compound	space group	system	theory	remark	result	measured
In₃Ru	P4₂/mnm, No. 136	based on the r2SCAN crystal structure	HSE06 with spin-orbit coupling	-	calculated band gap 0.56 eV	-
MgCs₂Ge₃Se₈	P2₁2₁2₁, No. 19	-	r²SCANh	-	formation energy per atom -0.88 eV per atom	-
HgCr2Se4	Fd-3m	-	MS2	-	a-axis lattice constant 10.781 Å	a = 10.737 Å (cubic spinel, 300 K, X-ray diffraction)
brucite Mg(OH)2	P-3m1	-	B3LYP	of the electrons alone, at long wavelengths	optical refractive index 1.53; birefringence Δn 0.0131	refractive index = 1.559 (brucite, at 589 nm), size of the birefringence = 0.021 (brucite)
CdNa₂Ge₂S₆	Cc, No. 9	-	DFT-LDA	-	cell volume per atom 22.6 Å^3/atom	volume = 23.99 Å³/atom (296 K, diffraction)
Bi₂I₄O₁₃	P2₁2₁2₁, No. 19	-	BLYP	-	a-axis lattice constant 6.151 Å; unit-cell edge length b 12.784 Å; cell length c 17.485 Å	a = 5.683, b = 12.394, c = 16.849 Å (163 K, diffraction, on the paper's own axes)
RhSi	P21/c	-	r²SCAN-L	-	formation energy per atom -0.68 eV per atom	RhSi (P213): formation enthalpy = -122.17 kJ/mol
cerussite (lead(II) carbonate)	-	-	DFT (PBEsol)	-	cell volume per atom 13.3 Å^3/atom	volume = 13.54 Å³/atom (diffraction)
antimonselite (antimony(III) selenide)	-	-	vdW-DF-cx	-	cell volume per atom 26.7 Å^3/atom	volume = 26.92 Å³/atom (diffraction)
calcium iridate	Cmcm, No. 63	-	optB86b-vdW	-	bulk modulus B 171 GPa	bulk modulus = 180.2 GPa (powder, in situ x-ray diffraction under pressure)
PdGd	Cmcm, No. 63	-	DFT (PBE)	in its own antiferromagnetic order	total magnetic moment per atom 0.00 μ_B/atom	-
Ni3Si	Pm-3m	-	rVV10	-	formation energy per atom -0.39 eV per atom	formation enthalpy = -149 kJ/mol (298 K)
orthorhombic elemental iodine	Cmce, No. 64	r2SCAN+rVV10 optimized structure	HISS	-	calculated Eg^dir 2.34 eV	band gap = 1.3 eV
iron(III) selenite	P6₃/m, No. 176	-	DFT (PBE)	-	calculated band gap 1.09 eV	-
cubic perovskite rubidium calcium trifluoride	-	-	HSE06 hybrid DFT	-	calculated Eg^dir 8.71 eV	band gap = 10.9 eV
double perovskite NbAlCa₂O₆	-	-	HSEsol	-	formation energy per atom -3.21 eV per atom	-
CdCl2-type nickel dichloride	R3̄m, No. 166	-	r²SCAN0	-	spin magnetic moment of Ni 1.73 Bohr magnetons	ordered moment = 2.11 μB (for Ni)
Al₂Co₃Si₃O₁₂ garnet	-	-	r2SCAN meta-GGA	-	modulus of elasticity in shear (isotropic) 94.3 GPa; isotropic transverse contraction ratio 0.282; C11 315 GPa; C12 119 GPa; C13 119 GPa; C33 315 GPa	-
chalcopyrite ZnSiP2	I-42d	-	PBE0	of the electrons alone, at long wavelengths	optical refractive index 2.95; birefringence Δn 0.00546	refractive index = 3.06 (at 900 nm, in the basal plane, 300 K), size of the birefringence = 0.007 (at 2066 nm, 300 K)
vysotskite (palladium(II) sulfide)	-	-	HSE06+D3	-	formation energy per atom -0.54 eV per atom	formation enthalpy = -75 kJ/mol
zinc-blende ZnSe	-	-	vdW-DF2	-	calculated band gap 0.56 eV	band gap = 2.58 eV (298 K)
cubic indium(III) phosphide	F4̄3m, No. 216	-	r2SCAN meta-GGA	-	cell volume per atom 25.8 Å^3/atom	volume = 25.41 Å³/atom (diffraction)
rock-salt chromium mononitride	-	-	revPBE+D3	the same as without the splitting, since it is a metal in revPBE+D3	highest Γ phonon frequency (with NAC) 559 cm^-1	-
thorium oxide selenide	P4/nmm, No. 129	-	HSEsol	-	calculated band gap 1.39 eV	band gap = 1.65 eV (single crystal, single-crystal optical absorption)
InTlP₂Se₆	P1̄, No. 2	-	r²SCAN+rVV10	-	a-axis lattice constant 6.470 Å; unit-cell edge length b 7.585 Å; cell length c 12.169 Å; interaxial angle alpha 100.61 °; angle β between lattice vectors a and c 93.65 °; γ 113.30 °	-
InNd₄SbS₉	P4₃2₁2, No. 96	-	HSEsol	4f levels left out	calculated Eg^dir 3.00 eV	-
germanium-I	-	-	HSE06 hybrid DFT	-	highest Γ phonon frequency (with NAC) 303 cm^-1	zone-centre LO phonon = 9.12 THz, or 304 cm⁻¹ (diamond)
TmPO4	I41/amd	-	BLYP	the highest polar mode's	TO phonon frequency at Γ 994 cm^-1	-
Au₃Tm	Pmmn, No. 59	-	RPBE	-	cell volume per atom 20.3 Å^3/atom	volume = 18.83 Å³/atom (diffraction)
rock-salt yttrium mononitride	-	based on the r2SCAN crystal structure	HSE06 with spin-orbit coupling	-	calculated band gap 1.07 eV	band gap = 1.5 eV
pseudobrookite-type magnesium dititanate	-	-	DFT-LDA	-	bulk modulus B 185 GPa	bulk modulus = 167 GPa (single crystal, high-pressure single-crystal X-ray diffraction to 8 GPa)
B1 rubidium chloride	-	r2SCAN+rVV10 optimized structure	G0W0@HSE06	-	calculated Eg^dir 8.57 eV	band gap = 8.2 eV (NaCl type)